DFT results

Formula & Symmetry & System & Functional & Remark & Result & observed \\
\hline
Bi2Te3 & - & sheet & SevenNet-l3i5 (machine-learned potential) & - & mean in-plane stiffness (2D Young's modulus) 15.11 N/m & - \\
Ga4TeSeS2 & P3m1 & -2% biaxial strain in the (0001) plane & PET-MAD-S 1.6+D3(BJ) (machine-learned potential) & - & lowest optical phonon frequency at Γ (imaginary shown as negative) 20.49 cm^-1 & - \\
awaruite (FeNi3) & - & - & r2SCAN & - & average volume per atom 10.9 A^3/atom & volume = 11.14 Å³/atom (diffraction) \\
ZnSnO2 & Pm & - & rev-vdW-DF2 & - & average volume per atom 15.3 A^3/atom & - \\
Li2TaSbO6 & P4/m & at 6 GPa & PBE & - & calculated bandgap 1.90 eV & - \\
alpha-Ge3N4 & - & ε_biax = -0.5% in the (0001) plane & LDA & without LO-TO splitting & ω_max(Γ) 902 cm^-1 & unstrained Ge3N4 (Fd-3m): highest zone-centre phonon = 854 cm⁻¹ (polycrystal, Raman) \\
CsPbClBr2 & P4/mmm & -1.5% uniaxial strain along [100] & PBE & - & average volume per atom 41.1 A^3/atom & - \\
Re2VS4Se2 & - & sheet, +4% biaxial strain in its plane & PBEsol & - & electronic density of states near the Fermi level (within about 0.2 eV) 0.316 states/eV per atom; ΔE vs. the undeformed cell 36.01 meV atom⁻¹; average in-plane stress (tensile positive) 4.885 N/m & - \\
LaPb2TaO6 & No. 12 & ε_biax = +1.5% in the (001) plane & PBEsol & - & effective mass of electrons 0.35 m_e & - \\
ordered Cd0.5Zn0.5S0.5Se0.5 & No. 156 & ε_biax = -1% in the (0001) plane & PBEsol & - & lattice strain perpendicular to the (0001) planes 0.729 % & - \\
ScB7N8 & No. 44 & - & LDA & doubtful: it includes the strain energy of another functional's geometry & ΔE_f -0.99 eV per atom & - \\
PdSe & F-43m & - & r2SCAN & doubtful: it includes the strain energy of another functional's geometry & ΔE_f -0.11 eV per atom & - \\
WMoS2Se2 & Pm & - & r2SCAN & doubtful & effective mass of electrons 0.56 m_e & - \\
BiTeCl & No. 186 & - & r2SCAN+D3(BJ) & - & average volume per atom 33.1 A^3/atom & - \\
Cs2PdBr4 & No. 123 & - & PBEsol & - & lowest optical phonon frequency at Γ (imaginary shown as negative) 51.47 cm^-1; orientationally averaged electronic relative permittivity ε_r,∞ 3.003; long-wavelength refractive index n_∞ averaged over polarisation directions 1.733 & - \\
Pb4SnSe5 & No. 166 & ε_biax = -0.5% in the (0001) plane & PBEsol & - & lattice strain perpendicular to the (0001) planes 0.537 % & - \\
HfPtSi & Pnma & - & PET-MAD-S 1.6 (machine-learned potential) & - & bulk modulus B_0 177 GPa & - \\
RbFe2S3 & No. 63 & -0.8% [100] uniaxial strain & PBE & - & average volume per atom 22.8 A^3/atom & unstrained RbFe2S3 (Cmcm): volume = 23.52 Å³/atom (diffraction) \\
wurtzite BN & - & ε_biax = +1.5% in the (0001) plane & PBE & - & ΔE vs. the undeformed cell 8.178 meV atom⁻¹; average in-plane stress (tensile positive) 14.66 GPa & - \\
TiCr3Al2C2 & No. 156 & strained +3.38% in shear between [1-100] and [11-20] & PBE & - & calculated bandgap 0.00 eV & - \\
Zn2SSe & R3m & +1.2% uniaxial strain along [0001] & SevenNet-0 (machine-learned potential) & - & ΔE vs. the undeformed cell 0.896 meV atom⁻¹; σ (uniaxial, tension positive) 1.093 GPa & - \\
Ge3Si11 & No. 44 & P = 3 GPa & PBEsol & - & a 3.836 Å; lattice constant b 3.836 Å; cell length c 37.90 Å; volumetric mass density 3.137 g cm⁻³; mean nearest-neighbour distance 2.343 Å; shortest Ge–neighbor distance in the first coordination shell 2.362 Å & - \\
AuPdSn2 & No. 164 & - & AM05 & - & electronic density of states near the Fermi level (within about 0.2 eV) 0.390 states/eV per atom; mean Fermi speed 8.899 10⁵ m/s & - \\
rocksalt YS & - & P = 6 GPa & PBEsol & - & a 5.364 Å; volumetric mass density 5.205 g cm⁻³; mean nearest-neighbour distance 2.682 Å; shortest S–neighbor distance in the first coordination shell 2.682 Å; maximum first-shell S–neighbour separation r_max 2.682 Å; dilatation ΔV/V -5.057 % & YS (Fm-3m) at ambient pressure: a = 5.466 Å; YS (cubic, Fm-3m) at ambient pressure: density = 4.92 g/cm³ \\